Calculated properties

orthorhombic CsRbAu2Se2 (cesium rubidium gold selenide) (Amm2, no. 38) was studied in r²SCAN, where its average volume per atom equals 35.1 Å^3/atom. Within vdW-DF3-opt2, orthorhombic Ca3SeTe2 (Immm, no. 71) is found to have an average volume per atom of 29.6 Å^3/atom. When Cd0.5Hg0.5O (C2/m) is measured, the volume is 15.04 Å³/atom (diffraction). hexagonal ordered Cd0.5Hg0.5O (P63/mmc, no. 194) was studied in PBEsol+U, where its average volume per atom equals 16.2 Å^3/atom. Within DFT-LDA, orthorhombic AlB3P2Sb2 (Cmm2, no. 35) (at 12 GPa) is found to have an average volume per atom of 14.9 Å^3/atom. Experiment gives unstrained InP (F-43m) a volume of 25.03 Å³/atom (diffraction). NaCl-type InP (+1% biaxial strain in the (110) plane) was studied in HSE, where its average volume per atom equals 20.8 Å^3/atom. monoclinic RbAgZnS2 (rubidium silver zinc sulfide) (C2/c, no. 15) was studied in PET-OMat-S (machine-learned potential), where its average volume per atom equals 24.7 Å^3/atom. trigonal Li2CaO2 (lithium calcium oxide) (P-3m1, no. 164) was studied in PET-OMat-S+D3(BJ) (machine-learned potential), where its average volume per atom equals 10.3 Å^3/atom. tetragonal Nb2Si (niobium silicide) (I4/mcm, no. 140) was studied in r²SCAN+SOC, where its average volume per atom equals 16.3 Å^3/atom. Within MACE-MPA-0 (machine-learned potential), LaPdGe (P63/mmc) is found to have an average volume per atom of 23.5 Å^3/atom. Within GGA-PBEsol, trigonal Al3PSb2 (P3m1, no. 156) is found to have an average volume per atom of 26.1 Å^3/atom. tetragonal ordered Sn0.5Si0.5O2 (I-4, no. 82) (-3.6% uniaxial strain along [100]) was studied in N12, where its average volume per atom equals 18.1 Å^3/atom. Within TM, NaGaSe2 (I4/mcm) is found to have an average volume per atom of 22.2 Å^3/atom. Within MACE-MPA-0 (machine-learned potential), orthorhombic intermetallic Sc2CuGa3 (Pmm2, no. 25) is found to have an average volume per atom of 17.3 Å^3/atom. Within SevenNet-0 (machine-learned potential), orthorhombic LiGaSSe (I212121, no. 24) is found to have an average volume per atom of 22.3 Å^3/atom. Within DFT-LDA, tetragonal ordered AlP0.25As0.75 (I-42m, no. 121) is found to have an average volume per atom of 21.8 Å^3/atom. In the lab, ZnSiO3 (C2/c) shows a volume of 11.05 Å³/atom (diffraction). Within r²SCAN, orthorhombic ZnSiO3 (Ibam, no. 72) is found to have an average volume per atom of 13.9 Å^3/atom.